* VTaC2 [P4/mmm]: GGA-PBE lattice constant a 3.077 Å, lattice constant c 4.334 Å, density 10.36 g/cm³, mean distance to the nearest neighbour 2.167 Å
* Sr2Pb2ZrSnTi2O12 [I4mm], -1% biaxial strain in the (110) plane: GGA-PBEsol lattice constant a 5.643 Å, lattice constant c 16.12 Å, density 7.037 g/cm³, mean distance to the nearest neighbour 2.089 Å, shortest distance from Ti to its first shell of neighbours 1.813 Å, longest distance from Ti to its first shell of neighbours 2.025 Å
* tetragonal VBiAgO4 [P4_322, tetragonal]: PBE+U lattice constant a 6.702 Å, lattice constant c 9.268 Å
* Sr2SnZrO6 [Pmm2], at 8 GPa: GGA-PBEsol lattice constant a 4.044 Å, lattice constant b 8.037 Å, lattice constant c 4.052 Å, density 6.066 g/cm³, mean distance to the nearest neighbour 2.160 Å, shortest distance from Sn to its first shell of neighbours 1.988 Å
* orthorhombic GaBN2 [Pmm2, orthorhombic], pressure: 4.5 GPa: r²SCAN+rVV10 lattice constant a 2.759 Å, lattice constant b 5.879 Å, lattice constant c 5.050 Å, density 4.402 g/cm³, mean distance to the nearest neighbour 1.535 Å, shortest distance from N to its first shell of neighbours 1.397 Å
* orthorhombic Al2Sn [Immm, orthorhombic], pressure: 1 GPa: GGA-PBE lattice constant a 3.062 Å, lattice constant b 3.941 Å, lattice constant c 10.17 Å, density 4.675 g/cm³, mean distance to the nearest neighbour 2.902 Å, shortest distance from Sn to its first shell of neighbours 3.062 Å
* WMoS2Se2 [Pm], -1.5% biaxial strain in the (001) plane: r²SCAN+D3(BJ) lattice constant a 5.524 Å, lattice constant b 3.188 Å, lattice constant c 6.644 Å, density 7.412 g/cm³, mean distance to the nearest neighbour 2.434 Å, shortest distance from W to its first shell of neighbours 2.391 Å
* orthorhombic Sn2Pb6Se3Te5 [Amm2, orthorhombic]: GGA-PBEsol lattice constant a 4.442 Å, lattice constant b 8.882 Å, lattice constant c 25.10 Å, density 7.900 g/cm³, mean distance to the nearest neighbour 3.076 Å, shortest distance from Se to its first shell of neighbours 2.992 Å
* hexagonal Co2Rh [P-6m2, hexagonal], under uniaxial strain of +1% in the [0001] direction: GGA-PBE lattice constant a 2.608 Å, lattice constant c 25.07 Å, density 9.930 g/cm³, mean distance to the nearest neighbour 2.529 Å, shortest distance from Rh to its first shell of neighbours 2.608 Å, longest distance from Rh to its first shell of neighbours 2.638 Å
* rhombohedral MgSnSe2 [R-3m, rhombohedral]: GGA-PBEsol lattice constant a 4.048 Å, lattice constant c 19.98 Å, density 5.287 g/cm³, mean distance to the nearest neighbour 2.821 Å
* orthorhombic CuCoNb [Imma, orthorhombic], under uniaxial strain of -1.2% in the [001] direction: GGA-PBEsol lattice constant a 4.707 Å, lattice constant b 4.851 Å, lattice constant c 6.674 Å, density 9.388 g/cm³, mean distance to the nearest neighbour 2.496 Å, shortest distance from Cu to its first shell of neighbours 2.354 Å
* monoclinic Pt6FeC3 [Cm, monoclinic]: GGA-PBE lattice constant a 13.33 Å, lattice constant b 7.747 Å, lattice constant c 5.151 Å, β of the conventional cell 90.20 °
* PtSTe [P3m1], at 1 GPa: r²SCAN+D3(BJ) lattice constant a 3.819 Å, lattice constant c 4.850 Å, density 9.616 g/cm³, mean distance to the nearest neighbour 2.535 Å, shortest distance from S to its first shell of neighbours 2.494 Å, longest distance from S to its first shell of neighbours 2.494 Å
* 2H-MnBaO3 [P6_3/mmc, hexagonal], non-spin-polarized: GGA-PBEsol lattice constant a 5.635 Å, lattice constant c 4.722 Å, density 6.144 g/cm³, mean distance to the nearest neighbour 2.064 Å [measured: MnBaO3 (P63/mmc): a = 5.7, c = 4.816 Å (295 K, powder X-ray diffraction); MnBaO3 (β, hexagonal, P63/mmc): density 6.11 g/cm³ (X-ray density)]
* trigonal NiMn2O3 [P-3m1, trigonal]: GGA-PBEsol lattice constant a 3.071 Å, lattice constant c 7.190 Å, density 6.122 g/cm³, mean distance to the nearest neighbour 2.119 Å
* orthorhombic TaScO4 [Cmc2_1, orthorhombic], pressure: 10 GPa: GGA-PBEsol lattice constant a 3.699 Å, lattice constant b 14.88 Å, lattice constant c 5.065 Å, density 6.909 g/cm³, mean distance to the nearest neighbour 1.930 Å, shortest distance from O to its first shell of neighbours 1.842 Å
* Ta3NbO10 [Pm], +0.5% uniaxial strain along [001]: GGA-PBE lattice constant a 6.849 Å, lattice constant b 3.885 Å, lattice constant c 7.774 Å, density 6.668 g/cm³, mean distance to the nearest neighbour 1.943 Å, shortest distance from O to its first shell of neighbours 1.871 Å
* orthorhombic GeZrO4 [Cmmm, orthorhombic], under uniaxial strain of +2% in the [010] direction: GGA-PBEsol lattice constant a 6.549 Å, lattice constant b 6.812 Å, lattice constant c 3.047 Å, density 5.567 g/cm³, mean distance to the nearest neighbour 1.948 Å, shortest distance from Ge to its first shell of neighbours 1.897 Å
* rhombohedral SnMg2SiO6 [R3, rhombohedral]: r²SCAN lattice constant a 5.028 Å, lattice constant c 13.63 Å, density 4.865 g/cm³, mean distance to the nearest neighbour 1.877 Å
* YScAl2O6 [P21/c]: GGA-PBEsol lattice constant a 5.172 Å, lattice constant b 5.197 Å, lattice constant c 9.747 Å, density 4.168 g/cm³, mean distance to the nearest neighbour 1.845 Å, β of the conventional cell 120.3 °
* tetragonal Ti2LaNaO6 [P4/mmm, tetragonal]: GGA-PBE lattice constant a 3.892 Å, lattice constant c 7.871 Å, density 4.925 g/cm³, mean distance to the nearest neighbour 2.098 Å, shortest distance from Ti to its first shell of neighbours 1.894 Å, longest distance from Ti to its first shell of neighbours 2.042 Å
* rhombohedral ZnSiN2 [R3m, rhombohedral]: GGA-PBEsol lattice constant a 3.061 Å, lattice constant c 15.47 Å, density 4.818 g/cm³, mean distance to the nearest neighbour 1.781 Å, shortest distance from N to its first shell of neighbours 1.658 Å, longest distance from N to its first shell of neighbours 2.087 Å
* tetragonal GaCuSeTe [P4/mmm, tetragonal]: GGA-PBE lattice constant a 3.874 Å, lattice constant c 5.586 Å, density 6.731 g/cm³, mean distance to the nearest neighbour 2.739 Å
* rhombohedral InAlO3 [R3c, rhombohedral], pressure: 5 GPa: GGA-PBE lattice constant a 5.162 Å, lattice constant c 13.31 Å, density 6.154 g/cm³, mean distance to the nearest neighbour 1.936 Å, shortest distance from O to its first shell of neighbours 1.892 Å, longest distance from O to its first shell of neighbours 2.302 Å